Computed values

Task: estimate the PET-OMat-S (machine-learned potential) result for SnGeS2 (P4/mmm).
Answer: bulk modulus 51 GPa

Q: What does PBE give for HfSiO4 (Cmmm) (at 3 GPa)?
A: The calculated electronic band gap is 1.80 eV.
Experiment gives HfSiO4 (amorphous) at ambient pressure a band gap of 6.0 eV.

Task: estimate the HSE06@PBE result for weberite-type Y3TaO7 (C2221) (-2% strain applied along the [010] axis).
Answer: calculated Eg^dir 5.718 eV

Q: What does PET-MAD-S 1.6 (machine-learned potential) give for HfNbAlC (P-3m1) (+3% [0001] uniaxial strain, lateral dimensions fixed)?
A: The E_strain is 9.336 meV atom⁻¹ and the uniaxial stress (tension positive) is 6.026 GPa.

Task: estimate the PBEsol+D3(BJ) result for low quartz (silica) ((0001) plane strained biaxially by -1.2%).
Answer: conduction-band effective mass 0.73 m0
As measured, SiO2 (amorphous) has an electron mass of 0.5 m_e (film, tunnelling effective mass, thermally grown thin oxide, Fowler-Nordheim tunnelling).

Q: What does AM05 give for CoAu (R-3m)?
A: The atomic volume is 14.1 A^3/atom.

Q: What does SevenNet-0 (machine-learned potential) give for M-yttrium niobate (+2.25% strain applied along the [001] axis)?
A: The atomic volume is 12.8 A^3/atom.
In the lab, unstrained YNbO4 (C2/c) shows a volume of 12.22 Å³/atom (diffraction).

Task: estimate the LAK result for rock-salt silicon carbide (Fm-3m).
Answer: electronic density of states near the Fermi level (within about 0.2 eV) 0.090 states/eV per atom

Task: estimate the PBE0@PBE result for HfZrO4 (HZO) (P-4m2) ((110) plane strained biaxially by -0.8%).
Answer: calculated electronic band gap 6.95 eV

Task: estimate the WC result for Au2O3Cl (R-3m).
Answer: calculated electronic band gap 0.00 eV

Q: What does HSE06@PBE give for LaAlO3 (LAO) (Imma)?
A: The calculated electronic band gap is 5.60 eV.
Measurements on LaAlO3 (perovskite) find a band gap of 5.6 eV (d-state bandgap).

Q: What does PBE give for CuCd2Al (Pm)?
A: The electronic density of states near the Fermi level (within about 0.2 eV) is 0.229 states/eV per atom.

Task: estimate the SevenNet-0 (machine-learned potential) result for Ba2SnO4 (barium orthostannate) (Pnma).
Answer: softest optical mode frequency at q = 0 (negative if unstable) -64.37 1/cm

Q: What does LDA give for tetragonal sodium aluminum hydride ((001) plane strained biaxially by -3%)?
A: The calculated electronic band gap is 4.16 eV.

Task: estimate the PBE result for Au4Li (R-3m) ((0001) plane strained biaxially by -1.5%).
Answer: lattice parameter along the a axis 2.843 Å, unit-cell edge length c 36.47 Å, calculated density 15.51 g/cm3, average nearest-neighbor distance 2.764 Å, d_min(Au–first shell) 2.711 Å and longest Au–X distance (X = first-shell neighbor) 3.108 Å

Q: What does PBE give for SrFe2SnO6 (P4/mmm)?
A: The calculated density is 6.058 g/cm3, the average nearest-neighbor distance is 2.079 Å, the lattice parameter along the a axis is 3.840 Å, the unit-cell edge length c is 7.696 Å and the average distance from the Sn site to its 12 nearest neighbors is 2.707 Å.